NiAl3 in R-3m, -1.5% biaxial strain in the (0001) plane by PBEsol → cell volume per atom 13.9 Å³/atom
niobium molybdenum nitride NbMoN2 in #25 by PBE → cell volume per atom 10.5 Å³/atom
MgZnO2 in R-3m, +3% uniaxial strain along [11-20], other dimensions held by PBEsol → total (electronic + ionic) dielectric constant 19.3
C2N2NbW3 in #25 by PBEsol → cell length a 2.904 Å, unit-cell parameter b 5.654 Å, cell length c 5.022 Å, theoretical density 14.03 g/cm3, average nearest-neighbor distance 2.179 Å
O8Si3Sn in #65, Cmm2 order by SevenNet-l3i5 (machine-learned potential) → ΔE relative to the Cmmm configuration 0.000 meV per atom
GeO6Zr2 in #164 by MACE-MPA-0 (machine-learned potential) → VRH shear modulus G 74.49 GPa, E_Hill 200.6 GPa, elastic stiffness constant C11 313.8 GPa, elastic stiffness constant C12 161.9 GPa, elastic stiffness constant C13 185.9 GPa, elastic stiffness constant C33 269.4 GPa
MnCo intermetallic in #221, -1.5% biaxial strain in the (111) plane by SCAN → magnetic moment 2.06 μ_B/atom
hafnium molybdenum carbide HfMoC in #156 by PBE → cell length a 3.138 Å, cell length c 5.007 Å, theoretical density 11.14 g/cm3, average nearest-neighbor distance 2.188 Å
Cu2TaNbO6 in R-3 by MACE-MPA-0 (machine-learned potential) (remark: without LO-TO splitting) → highest phonon wavenumber at q = 0 (without LO–TO splitting) 771 1/cm
hafnium tungsten nitride HfWN2 in #187 by PET-OMat-S (machine-learned potential) → VRH shear modulus G 190.2 GPa, E_Hill 472.8 GPa, elastic stiffness constant C11 561.0 GPa, elastic stiffness constant C12 146.6 GPa, elastic stiffness constant C13 185.6 GPa, elastic stiffness constant C33 609.0 GPa
YbAu2In in Fm-3m by r²SCAN+rVV10 → D(E) averaged from about 0.2 eV below to about 0.2 eV above EF 0.361 states/eV per atom, average Fermi velocity 10.34 10⁵ m/s
titanium tin oxide Ti2Sn3O10 in #136 by MACE-MPA-0 (machine-learned potential) → bulk modulus B0 177 GPa
indium sulfide InS, free-standing 2D crystal, +3% uniaxial strain along a shortest lattice vector by PBEsol → average nearest-neighbor distance 2.516 Å, separation of the outermost nuclei along the surface normal 5.113 Å, min. S–1NN distance 2.516 Å, first-shell S bond distance (max.) 2.533 Å, in-plane transverse strain -0.936 %
BiGe2LiO6 in #123, at 3 GPa by PBE → cell volume per atom 10.7 Å³/atom
SSeZn2 in #8 by LDA → computed electronic band gap 1.67 eV
yavapaiite-type BaMoO8P2, -2% uniaxial strain along [001] by MACE-MPA-0 (machine-learned potential) → strain energy 1.344 meV per atom, longitudinal stress in uniaxial tension (+) or compression (−) -1.410 GPa
titanium molybdenum nitride TiMoN in #109, +1.6% biaxial strain in the (001) plane by PBEsol → D(E) averaged from about 0.2 eV below to about 0.2 eV above EF 0.828 states/eV per atom
cobalt nickel cadmium carbide Co3Ni3Cd2C2 in #99, +1.5% biaxial strain in the (110) plane by PBE → strain perpendicular to the (110) plane -1.313 %
CsCl-type AgZn by PBE → D(E) averaged from about 0.2 eV below to about 0.2 eV above EF 0.250 states/eV per atom, average Fermi velocity 14.02 10⁵ m/s
PbSi3O8 in C2 by PBEsol → avg. NN distance at the Pb site (4 neighbors) 2.065 Å
Pb2SSe in #115 by LDA → computed Eg^dir 0.755 eV; vs experiment: PbS0.5Se0.5 (alloy, Fm-3m): band gap = 0.33 eV (300 K)
GeO8Si2Sn in #47, +2.4% uniaxial strain along [010] by MACE-MPA-0+D3(BJ) (machine-learned potential) → cell volume per atom 9.7 Å³/atom
delta1-MoN by optB88-vdW (remark: doubtful: it includes the strain energy of another functional's geometry) → formation energy -0.51 eV atom⁻¹; vs experiment: MoN (phase not stated): formation enthalpy = -70 kJ/mol
strontium lanthanum gallium oxide SrLaGaO4 in #107, -1.5% biaxial strain in the (100) plane, other dimensions held by PBEsol → strain energy 7.546 meV per atom, average in-plane stress (tensile positive) -6.008 GPa